DFT results

InAlSe2 in C2/c, (001) surface, 22.1 Å film by HSEsol -> calculated band-gap energy 1.2 eV
Mg3Ga in Pm-3m, (311) surface, 11.7 Å film by HISS -> calculated band-gap energy 0.0 eV
BiSnCu₂Au₂ in I4mm, no. 107 by HSE06 hybrid DFT -> calculated band-gap energy 0.0 eV
W₂P₃ in C2/m, no. 12, (1 0 0) face, film thickness 10.4 Å by DFT-LDA -> calculated band-gap energy 0.0 eV
Sn₃Si₆C in Imm2, no. 44, (1 0 0) face, film thickness 7.8 Å by HSE06 hybrid DFT -> calculated band-gap energy 0.0 eV
ZrHgS2 in C2/c, (100) surface, 6.2 Å film by HISS -> calculated band-gap energy 1.6 eV
V₅Si₃ in I4/mcm, no. 140, (1 0 1) face, film thickness 6.3 Å by HSEsol -> calculated band-gap energy 0.0 eV [lab value: bulk V5Si3 (I4/mcm): band gap 0 eV (metallic, no gap)]
AlCoRh₂, film with its surfaces parallel to the (112̄0) planes, approx. thickness 8 Å, Pt instead of the outermost Al by HSE06 hybrid DFT -> calculated band-gap energy 0.0 eV
WTa2Ru5 in Fmm2 by DFT (PBEsol) -> calculated band-gap energy 0.0 eV
NbZrSe₄ in P2/m, no. 10 by HISS+SOC -> calculated band-gap energy 0.0 eV
AuNaC₂ in P6̄m2, no. 187 by DFT (PBEsol) -> calculated band-gap energy 1.9 eV
HfLa₂MgO₆ in R3̄, no. 148 by MS2 -> calculated band-gap energy 4.8 eV
ordered AgGaS₀.₅Te₁.₅ in C2, no. 5 by OFR2 -> calculated band-gap energy 0.7 eV
HfCuP₂ in P4/nmm, no. 129, (1 0 0) face, film thickness 10.6 Å by HSEsol -> calculated band-gap energy 0.0 eV
In₃Te in Pnma, no. 62, (0 0 1) face, film thickness 12.9 Å by r2SCAN meta-GGA -> calculated band-gap energy 0.0 eV
Sn₂HgPbSe₄ in Cccm, no. 66 by DFT (PBEsol) -> calculated band-gap energy 0.0 eV
Zn₆HfY in P6̄m2, no. 187 by r2SCAN-L -> calculated band-gap energy 0.0 eV
Ta in Im3̄m, no. 229 by MN12-L -> calculated band-gap energy 0.0 eV [lab value: band gap 0 eV (a metal, no gap)]
AgAuLa₂Mg₄ in Amm2, no. 38, (1 1 0) face, film thickness 6.0 Å by TM -> calculated band-gap energy 0.0 eV
InCdRbBr₆ in P312, no. 149 by LDA (VWN) -> calculated band-gap energy 2.4 eV
Pb₂AlHf₅, film with its surfaces parallel to the (101) planes, ~7 Å thick by HSE06 hybrid DFT -> calculated band-gap energy 0.0 eV
Sn₄PbS₅ in I4, no. 79, (1 0 0) face, film thickness 13.7 Å by HISS (remark: doubtful: the cells may differ in a second way, such as a distortion that only some of them made, so their differences needn't come from the stated change) -> calculated band-gap energy 1.4 eV
MgLaAg2 in P63/mmc by HSE06 hybrid DFT -> calculated band-gap energy 0.0 eV
BiPt₂Y₂ in P4/mbm, no. 127, (1 0 0) face, film thickness 7.9 Å by HSE06 hybrid DFT -> calculated band-gap energy 0.0 eV